DFT results

* Ta2WTiC4 in Amm2: PET-OMat-S (machine-learned potential) ΔHf -0.21 eV atom⁻¹
* TaTi2N3 in R32: PBEsol mean density of states in a window of roughly ±0.2 eV centred on EF 0.742 states/eV per atom, arithmetic mean of the Voigt and Reuss shear moduli 190.7 GPa, Young's modulus (Voigt–Reuss–Hill average) 472.9 GPa, elastic stiffness c11 547.9 GPa, elastic stiffness c12 188.4 GPa, elastic stiffness c13 116.5 GPa
* ZrAuAl in F-43m, +1% biaxial strain in the (001) plane: WC strain energy per atom 2.236 meV atom⁻¹, direction-averaged in-plane stress σip (positive for tension) 1.863 GPa
* B2 CoFe, +2.4% biaxial strain parallel to (110), zero out-of-plane strain: MACE-MPA-0 (machine-learned potential) lowest optical phonon frequency at Γ (imaginary shown as negative) 201.8 cm⁻¹
* Ni2Cu in P-3m1: r²SCAN+rVV10 cell volume per atom 10.7 Å3/atom
* Ta2NbSe6H3 in Cm: rVV10 calculated band-gap energy 1.43 eV
* Pb2Hg2STe3 in R3m: r²SCAN ΔHf -0.20 eV atom⁻¹
* Sr2Ag2MgO2Se2 in I4/mmm: MACE-MPA-0+D3(BJ) (machine-learned potential) elastic stiffness c44 36.06 GPa, ν_VRH 0.250, polycrystalline longitudinal sound velocity 4.485 km/s, shear sound speed (polycrystalline) 2.590 km/s, θD from the mean sound velocity 327.5 K
* Pt2Zn4AlSi in P-6m2: PBEsol ΔHf -0.45 eV atom⁻¹
* TeSeO6 in R-3, +1.2% uniaxial strain along [0001]: evGW0@r²SCAN calculated direct band gap 2.929 eV
* lanthanum nickel borocarbide (LaNi2B2C) in I4/mmm: r²SCAN+rVV10 ΔHf -0.50 eV atom⁻¹
* ZrSi5N8 in R-3m: PET-MAD-S 1.6+D3(BJ) (machine-learned potential) ΔHf -1.08 eV atom⁻¹
* SrNiSn3 in I4mm: MACE-MPA-0 (machine-learned potential) cell volume per atom 25.3 Å3/atom [measured: volume = 24.44 Å³/atom (diffraction)]
* TiS in P-6m2, +2.25% shear strain between [1-100] and [0001]: GFN1-xTB (tight binding) (remark: without LO-TO splitting) highest-frequency Γ mode without LO–TO splitting 292 cm⁻¹
* CuGaZn in P4/nmm, cell parameters taken from CuGaAl: WC mean density of states in a window of roughly ±0.2 eV centred on EF 0.340 states/eV per atom
* AgAuSn8 in C222: MACE-MPA-0 (machine-learned potential) (remark: without LO-TO splitting) highest-frequency Γ mode without LO–TO splitting 127 cm⁻¹
* Rb2HgSe in Fm-3m: r²SCAN cell volume per atom 35.3 Å3/atom
* HfPdAgCd in F-43m: rMS-RPBEl ΔHf -0.33 eV atom⁻¹
* 1T-hafnium ditelluride, at p = 1 GPa: rVV10 cell volume per atom 30.6 Å3/atom
* RhAgCu2 in Pmm2: PET-OMAD-S (machine-learned potential) (remark: without LO-TO splitting) highest-frequency Γ mode without LO–TO splitting 242 cm⁻¹
* LaSn2 in P-3m1, on the lattice of SrSn2: PBEsol lowest optical phonon frequency at Γ (imaginary shown as negative) 89.11 cm⁻¹
* YHfInGa in F-43m: r²SCAN+D3(BJ) cell volume per atom 21.8 Å3/atom
* TaNbSi2C4 in P3m1: HSE06 (remark: without LO-TO splitting) highest-frequency Γ mode without LO–TO splitting 746 cm⁻¹
* Na3TeF in Pm-3m, at p = 2 GPa: PBEsol cell volume per atom 19.3 Å3/atom